First-principles data

Ba3InO3N in R3m was studied in r²SCAN+rVV10, where its mass density equals 6.39 g/cm^3, its energy relative to competing phases equals 266 meV/atom and its E_coh equals 4.73 eV atom⁻¹.
Within G0W0 from r²SCAN, triclinic LiClO₄·H₂O in P1 is found to have a G0W0-corrected r2SCAN minimum direct band gap of 10.25 eV and a G₀W₀/r²SCAN gap difference E_g(direct) − E_g(fundamental) of 0.05 eV.
tetragonal AgCd₂GaS₄ in I4̄ was studied in HSEsol, where its net magnetic moment μ equals 0.0 μ_B/atom.
orthorhombic LiAl(CN₂)₂ in Pmma was studied in r²SCAN, where its mass density equals 2.41 g/cm^3, its energy relative to competing phases equals 73 meV/atom and its E_coh equals 5.52 eV atom⁻¹.
Br in I41/amd was studied in r²SCAN+D3, where its E_form equals 0.2 eV atom⁻¹.
TlCoS2 in R-3m was studied in r²SCAN+rVV10, where its mass density equals 7.41 g/cm^3, its energy relative to competing phases equals 69 meV/atom, its E_coh equals 3.80 eV atom⁻¹ and its total DOS at the Fermi energy equals 0.39 per eV per atom.
orthorhombic barium disilicate in Pmn2₁ was studied in r²SCAN, where its cell volume per atom equals 15 Å3/atom. Measurements on BaSi2O5 (Pnma) find a volume of 15.05 Å³/atom (diffraction).
Within r²SCAN+U, triclinic Li₁₁Co₇Mn₂O₂₀ in P1̄ is found to have a mass density of 4.74 g/cm^3 and an energy relative to competing phases of 22 meV/atom.
monoclinic CuNi(OH)₂F₂ in P2₁ was studied in r²SCAN+rVV10, where its largest altermagnetic band splitting equals 0.27 eV, its average AM spin splitting equals 0.037 eV and its energy gain of the most stable altermagnetic configuration over the lowest non-altermagnetic one equals 2.6 meV per magnetic atom.
Within PBE against the same mixture, tetragonal rubidium tetrachloroplatinate(II) in P4/mmm (compare: mixture) is found to have a ΔE_PBE vs. competing-phase mixture of -22 meV/atom.
Within r²SCAN, Np2Rh2In in P4/mbm is found to have a G-modulus of 34 GPa and a tensile modulus of 91 GPa.
(PF3)(NH3) in Cm was studied in r²SCAN+D4, where its computed smallest direct gap equals 4.90 eV.
Within r²SCAN+rVV10, cubic potassium hexabromorhenate(IV) is found to have a largest local moment of 1.96 μB, a saturation magnetization of 0.00 T and an E(lowest non-FM order) − E(FM) of -21 meV per magnetic atom.
Within r²SCAN, orthorhombic YCo₅ in Cmmm is found to have a net magnetic moment μ of 1.3 μ_B/atom. In the lab, YCo5 (P6/mmm) shows a net moment of 1.4 μB/atom (at 4 K, by SQUID magnetometry, on a single crystal).
Within HSE06, orthorhombic K₂PdSe₂ in Immm is found to have a computed smallest direct gap of 2.36 eV, a mass density of 4.16 g/cm^3 and an energy relative to competing phases of -43 meV/atom.
Within r²SCAN, Fe2MnSb in Cmcm is found to have an E_form of 0.0 eV atom⁻¹.
Within DD-r²SCANH with spin-orbit coupling, tetragonal thallium(I) pertechnetate in I4₁/amd is found to have a computed energy band gap of 4.4 eV.
trigonal Ba₂ThP₂S in P3̄m1 was studied in r²SCAN+rVV10, where its bulk modulus B_0 equals 62 GPa.
tetragonal Sb₂O₂(SO₄) in I4̄2d was studied in GGA-PBE, where its cell volume per atom equals 20 Å3/atom.
orthorhombic CsAgSe in Cmcm was studied in GGA-PBE, where its E_form equals -0.7 eV atom⁻¹.
Within r²SCAN, monoclinic KNaCd₃O₄ in Cm is found to have a net magnetic moment μ of 0.0 μ_B/atom.
orthorhombic ZrMoZn in Imma was studied in r²SCAN, where its cell volume per atom equals 17 Å3/atom.
Within r²SCAN+U, LiNbO3-type FeInO3 in R3c is found to have a computed energy band gap of 2.7 eV.
Within HSE06, tetragonal beryllium difluoride in I4̄2d is found to have a computed smallest direct gap of 10.42 eV, a mass density of 1.93 g/cm^3 and an energy relative to competing phases of -2002 meV/atom. Measurements on BeF2 (amorphous) find a density of 1.98 g/cm³.
Within r²SCAN+rVV10, rhombohedral Cs₃Sb₂Te₃ in R3 is found to have a net magnetic moment μ of 0.0 μ_B/atom.
orthorhombic Sr₂Lu₂O₅ in Cmcm was studied in r²SCANh, where its computed energy band gap equals 4.6 eV.
orthorhombic BaMnSb₂ in Imm2 was studied in r²SCAN+rVV10, where its cell volume per atom equals 31 Å3/atom. Experimentally, BaMnSb2 (I4/mmm) has a volume of 31.22 Å³/atom (diffraction).
CsMnCl3 in R-3m was studied in GGA-PBE, where its cell volume per atom equals 29 Å3/atom. In experiments on it, the volume is 27.94 Å³/atom (diffraction).
tetragonal BeV₂O₆ in P4₃2₁2 was studied in r²SCAN, where its mass density equals 2.57 g/cm^3, its energy relative to competing phases equals -9 meV/atom and its E_coh equals 5.92 eV atom⁻¹.
NaTcO4 in I-42m was studied in r²SCAN, where its computed smallest direct gap equals 3.20 eV.
Within r²SCAN, MgAlO(PO4) in C2/m is found to have a cell volume per atom of 11 Å3/atom.
tetragonal Ru₂MnSb in P4/mmm was studied in r²SCAN, where its mass density equals 10.44 g/cm^3, its E_coh equals 4.74 eV atom⁻¹ and its total DOS at the Fermi energy equals 0.55 per eV per atom.